Compound, Space group, Method, Volume after relaxation with a machine-learning interatomic potential instead of DFT [Å³/atom], "E_f (MLIP energy and geometry, not DFT-relaxed) [eV atom⁻¹]", "Machine-learned force field energy above the hull of competing phases (MLFF-optimised geometry, not optimised by DFT) [meV per atom]", measured
LaY2Hf2ON5, #63, "a learned potential, on a structure that the potential relaxed and DFT didn't", 13.69, -2.107, 53, -
Zr3PbB5, #166, "a learned potential, on a structure that the potential relaxed and DFT didn't", 12.67, -0.895, 45, -
In8Ga7MoBrF31, #1, "a learned potential, on a structure that the potential relaxed and DFT didn't", 15.35, -2.451, 63, -
LaBi8Fe7B16O48, #2, "a learned potential, on a structure that the potential relaxed and DFT didn't", 10.94, -2.163, 39, -
cadmium aluminum sulfide, #62, "a learned potential, on a structure that the potential relaxed and DFT didn't", 22.00, -1.174, 28, CdAl2S4 (I-4): volume 22.82 Å³/atom (diffraction)
Hf7Ni16Si16, #123, "a learned potential, on a structure that the potential relaxed and DFT didn't", 13.67, -0.681, 61, -
Zn2Ta2O7, #15, "a learned potential, on a structure that the potential relaxed and DFT didn't", 13.41, -2.554, 93, -
Na2Zr3O7, #11, "a learned potential, on a structure that the potential relaxed and DFT didn't", 14.65, -3.218, 118, -
Cs5Ge3, #5, "a learned potential, on a structure that the potential relaxed and DFT didn't", 55.08, -0.160, 41, -
BaIrGe, #129, "a learned potential, on a structure that the potential relaxed and DFT didn't", 23.47, -0.406, 185, -
Hf6Ge11, P1, "a learned potential, on a structure that the potential relaxed and DFT didn't", 18.33, -0.486, 76, -
W18Co10Si11, #12, "a learned potential, on a structure that the potential relaxed and DFT didn't", 12.83, -0.239, 69, -
Ti8Pt8Ge4Si3Sb, I-4m2, "a learned potential, on a structure that the potential relaxed and DFT didn't", 17.35, -0.856, 44, -
Ca3MoRe4O20, #15, "a learned potential, on a structure that the potential relaxed and DFT didn't", 14.41, -2.146, 40, -
Ta5C3N, #8, "a learned potential, on a structure that the potential relaxed and DFT didn't", 11.83, -0.809, 57, -
Ta22CuSe4, C222, "a learned potential, on a structure that the potential relaxed and DFT didn't", 18.16, -0.193, 52, -